Simulation summary

Within PET-OMAD-S (machine-learned potential), Hf₃ZrN₄ in Pm3̄m, no. 221 is found to have a volume of 11.5 Å³/atom.
Within PBEsol, B₂NP in P4̄m2, no. 115 is found to have a volume of 8.6 Å³/atom.
Within LDA, RuOsAl₂ in P4/mmm, no. 123 is found to have a volume of 13.0 Å³/atom.
Within r2SCAN, ScGaN₂ in P3m1, no. 156 is found to have a volume of 13.0 Å³/atom.
tetragonal PbTiO₃ (at 10 GPa) was studied in PBEsol, where its volume equals 11.6 Å³/atom. Measurements on PbTiO3 (P4mm) at ambient pressure find a volume of 12.68 Å³/atom (298 K, diffraction).
Within PBE, B2 RuAl in Pm-3m (at 5 GPa) is found to have a volume of 13.2 Å³/atom. As measured, RuAl (Pm-3m) at ambient pressure has a volume of 13.39 Å³/atom (diffraction).
Within PBE, SrCd2Sb2 in P-3m1 is found to have a volume of 31.3 Å³/atom. When it is measured, the volume is 30.04 Å³/atom (diffraction).
Within AM05, fcc Ca is found to have a volume of 41.3 Å³/atom. As measured, it has a volume of 43.93 Å³/atom (298 K, diffraction).
delafossite InCuO₂ in R3̄m, no. 166 was studied in PBEsol, where its volume equals 13.7 Å³/atom. In experiments on it, the volume is 13.60 Å³/atom (diffraction).
Within MACE-MPA-0 (machine-learned potential), GaB2N2P in I-4m2 is found to have a volume of 9.6 Å³/atom.
PbAs₂O₆ in P3̄1m, no. 162 was studied in revTPSS, where its volume equals 12.9 Å³/atom.
Within PBE, vacancy-ordered double perovskite Cs₂TiCl₆ is found to have a volume of 33.4 Å³/atom. In the lab, Cs2TiCl6 (Fm-3m) shows a volume of 29.64 Å³/atom (diffraction).
MoTiGe₂Si₂ in F222, no. 22 was studied in PBE, where its volume equals 14.8 Å³/atom.
Within LDA, O3-NaScO2 in R-3m (at 8 GPa) is found to have a volume of 10.4 Å³/atom. Measurements on NaScO2 (R-3m) at ambient pressure find a volume of 11.77 Å³/atom (diffraction).
Ir (at 4 GPa) was studied in PBEsol, where its volume equals 14.0 Å³/atom. Experiment gives Ir (Fm-3m) at ambient pressure a volume of 14.15 Å³/atom (diffraction).
Within LDA, antifluorite Na₂S is found to have a volume of 22.0 Å³/atom. As measured, it has a volume of 23.39 Å³/atom (diffraction).
ZrP2 in P6/mmm was studied in PBEsol, where its volume equals 15.9 Å³/atom. As measured, ZrP2 (Pnma) has a volume of 16.69 Å³/atom (diffraction).
YSeH in P6̄m2, no. 187 (ε_[112̄0] = +1.6%, uniaxial) was studied in optB86b-vdW, where its volume equals 16.6 Å³/atom.
shandite Rh₃Sn₂S₂ was studied in PBEsol, where its volume equals 17.3 Å³/atom.
Within PBE, Cr in Im-3m is found to have a volume of 11.5 Å³/atom. In the lab, it shows a volume of 11.99 Å³/atom (diffraction).
zinc-blende ZnS in F-43m (+2% biaxial strain in the (001) plane) was studied in MACE-MPA-0 (machine-learned potential), where its volume equals 20.5 Å³/atom. Experiment gives unstrained ZnS (F-43m) a volume of 19.84 Å³/atom (diffraction).
Within optB86b-vdW, CsCl-type PdCu is found to have a volume of 13.3 Å³/atom. In the lab, it shows a volume of 13.34 Å³/atom (diffraction).
KLi₃I₄ in Pm3̄m, no. 221 was studied in PBEsol, where its volume equals 31.3 Å³/atom.
Within r2SCAN+D3(BJ), AlGaSb₂ in P4̄m2, no. 115 is found to have a volume of 28.8 Å³/atom.